lead scandium tantalum oxide in #25 by LDA => average volume per atom 13.1 Å3/atom
GaAl2B2As5 in #44, -1% uniaxial deformation along [100] by GGA-PBEsol (remark: without LO-TO splitting) => highest phonon wavenumber at q = 0 (without LO–TO splitting) 609 1/cm
Al2SeS, 2D form, at the lattice parameters of Ga2SeS by GGA-PBE (remark: doubtful) => ionization potential (IP) 5.97 eV
AuMn in Pm-3m by MACE-MPA-0 (machine-learned potential) (remark: not the ground state) => Voigt–Reuss–Hill shear modulus 23.29 GPa, E_VRH 65.41 GPa, c11 118.8 GPa, c12 111.6 GPa, c44 61.60 GPa, polycrystalline Poisson's ratio ν (Hill average) 0.404
RhPtAl2 in P4/mmm by GGA-PBE (remark: doubtful: it includes the strain energy of another functional's geometry) => E_form -0.96 eV/atom
LaRh3 in #166, at a pressure of 6 GPa by GGA-PBEsol => density of states within about 0.4 eV of the Fermi energy 0.912 states/eV per atom
GeSi5N8 in #82, -0.75% uniaxial deformation along [110] by GFN1-xTB (tight binding) => conduction-band effective mass 0.93 m_e
In3GaN4 in #186 by PET-MAD-S 1.6 (machine-learned potential) => E_form -0.24 eV/atom
Hf2Si3C3Sn2 in #160 by r²SCAN => E_form 0.25 eV/atom
Ge3SiO8 in #5, +1% uniaxial deformation along [100] by GLLB-SC => calculated smallest valence-to-conduction band gap at the same k-point 6.561 eV
SrCaHf2O6 in #123 by HSE06@PBE => calculated smallest valence-to-conduction band gap at the same k-point 5.640 eV
Ti2InC MAX phase by r²SCAN => lowest Γ-point phonon frequency excluding acoustic modes (imaginary reported as negative) 67.22 1/cm
WMoS4 in #10 by PBE+D3(BJ) => average volume per atom 17.0 Å3/atom
W4Se7Te in #156, biaxially strained by +3% in the (0001) plane, cell otherwise fixed by PBE+D3(BJ) => hole effective mass (harmonic mean over directions) 0.938 m_e, E_strain 24.20 meV atom⁻¹, ⟨σ_∥⟩ (tension positive) 6.041 GPa
LiMnO2 in Pmmn, +1.5% biaxial strain in the (010) plane by LAK => maximum local spin moment 3.629 Bohr magnetons [measured: unstrained LiMnO2 (Pmmn): ordered moment 3.69 μB (for Mn, 11 K, neutron powder diffraction)]
L12 hafnium trialuminide in #221 by r²SCAN => density of states within about 0.2 eV of the Fermi energy 0.423 states/eV per atom, melting point 1729 K [measured: HfAl3 (I4/mmm): melting point 1863 K (assessed phase diagram)]
Fe4Co3Pt in #65, +2% uniaxial deformation along [010] by LAK => net magnetization 2.31 μ_B/atom
zinc-blende gallium(III) nitride, +1.2% biaxial strain parallel to (110) by GGA-PBE => average volume per atom 12.1 Å3/atom [measured: unstrained GaN (P63mc): volume 11.52 Å³/atom (diffraction)]
germanium monoselenide, 2D form by HSE06@PBE => calculated E_g 1.25 eV
tistarite (titanium sesquioxide) by GGA-PBEsol => calculated density 4.683 g cm⁻³, average nearest-neighbour interatomic distance 2.000 angstrom, lattice parameter along the a axis 5.043 angstrom, cell parameter along the c axis 13.88 angstrom, average distance from the Ti site to its 6 nearest neighbors 2.028 angstrom [measured: density 4.486 g/cm³ (298 K), a = 5.148, c = 13.636 Å (298 K)]
wurtzite ZnSe in P63mc, +2% biaxial strain in the (0001) plane by PET-MAD-S 1.6 (machine-learned potential) => lowest Γ-point phonon frequency excluding acoustic modes (imaginary reported as negative) 54.85 1/cm
MgHgSe2 in #160 by GGA-PBEsol => lowest Γ-point phonon frequency excluding acoustic modes (imaginary reported as negative) 31.21 1/cm
Y2Sc2InN5 in #139, biaxially strained by -2.4% in the (001) plane, cell otherwise fixed by PET-OMAD-S (machine-learned potential) => E_strain 20.45 meV atom⁻¹, ⟨σ_∥⟩ (tension positive) -11.49 GPa
strontium tin oxide in #74, -1.5% biaxial strain parallel to (001) by rigid-ion Morse (force field) (remark: without LO-TO splitting) => highest phonon wavenumber at q = 0 (without LO–TO splitting) 881 1/cm
GeSi2N4 in R3m, -1.2% uniaxial strain along [1-100] by GGA-PBE => lattice parameter along the a axis 5.588 angstrom, cell parameter along the c axis 13.89 angstrom, calculated density 4.867 g cm⁻³, average nearest-neighbour interatomic distance 1.857 angstrom, minimum distance from N to its nearest neighbors 1.797 angstrom, distance from nitrogen to the furthest atom in its first coordination sphere 1.989 angstrom
W4S3Se5 in #156, -1% biaxial strain parallel to (0001) by GFN1-xTB (tight binding) => average volume per atom 17.8 Å3/atom
Bi2InGaO6 in #146 by GGA-PBEsol => average volume per atom 13.7 Å3/atom
Hf2TiS3Se3 in #156 by PET-OMAD-S+D3(BJ) (machine-learned potential) => Voigt–Reuss–Hill shear modulus 34.33 GPa, E_VRH 83.12 GPa, c11 124.6 GPa, c12 26.05 GPa, c13 18.83 GPa, c33 70.95 GPa
LaRu3Si2 in P6/mmm by GGA-PBEsol => average volume per atom 16.3 Å3/atom [measured: LaRu3Si2 (P63/m): volume 16.55 Å³/atom (diffraction)]
Sr2HfSnO6 in #83 by GGA-PBE (remark: doubtful) => conduction-band effective mass 0.46 m_e
Fe2SSe in P-6m2 by GGA-PBEsol => E_form -0.26 eV/atom
TiMoCu6 in Pmm2 by rSCAN => density of states within about 0.2 eV of the Fermi energy 0.389 states/eV per atom